DFT results

Formula, Space group, System, measured, Theory, Remark, Result
InGaSeTe, -, "sheet, two layers, parallel, Se over a hollow", -, PBE+D3(BJ), doubtful, EA 4.58 eV
InS, -, "sheet, two layers, parallel, S over In", -, PBE+D3(BJ), -, theoretical E_g^dir 1.427 eV
Ba1 Cl1 F1, "P4/nmm, No. 129", -, -, GLLB-SC, -, hole effective mass m_h* harmonically averaged over directions 1.703 m₀
1T-TiSe2, -, -, -, PBE+D3(BJ), -, density of states within about 0.4 eV of the Fermi energy 0.328 states/eV per atom
ordered ZrBr1.5Cl1.5, "P-62m, No. 189", -, -, rev-vdW-DF2, -, average volume per atom 28.8 Å³ per atom
Ge1 Hf1 O8 Zr2, "P1, No. 1", 2/2 SL, -, r²SCAN, -, electron band mass 1.64 m₀
Gd1 O3 Sc1, "P3m1, No. 156", 1/1 SL, -, B3LYP+D3(BJ)-ATM, "doubtful: the step to a band edge, which was taken from another method's bands, may not hold here", theoretical energy gap 5.74 eV
S1 Se1 Sn1, -, "free-standing 2D crystal, two monolayers stacked with a 180° twist, selenium above selenium", -, r2SCAN+D3(BJ), doubtful, EA 5.54 eV
Hf2WMoSi4, Pmm2, -, -, GGA-PBE, -, average volume per atom 16.2 Å³ per atom
Mo1 S2 Se2 W1, "P-6m2, No. 187", 2/2 SL, "Mo1 S2 Se2 W1 (alloy, P63/mmc): optical gap 1.74 eV (nanostructure, UV-Vis absorbance)", B3LYP, -, theoretical energy gap 1.66 eV
Mo1 Nb1 S2 Se2, "P3m1, No. 156", 4/4 SL, -, GFN1-xTB (tight binding), -, density of states within about 0.4 eV of the Fermi energy 0.548 states/eV per atom
BaSrHfSnO6, F-43m, 1 + 1 superlattice, -, r²SCAN, -, formation energy per atom -3.13 eV/atom
Fe2 Ni1 Pt1, "P4/mmm, No. 123", 2/2 SL, -, LDA (VWN), -, magnetization M 1.62 μ_B/atom
Ta2HfNbV2C4, Pm, 1 + 1 superlattice, -, MACE-MPA-0 (machine-learned potential), -, bulk modulus K 251 GPa
LiNbO3-type LiTaO3, -, -, "volume 10.57 Å³/atom (293 K, diffraction)", MACE-MPA-0 (machine-learned potential), -, average volume per atom 10.9 Å³ per atom
Bi2 Ge1 Se1 Te3, -, "free-standing 2D crystal, bilayer, parallel stacking, Se over Te", -, GGA-PBEsol, doubtful, vacuum work function 3.90 eV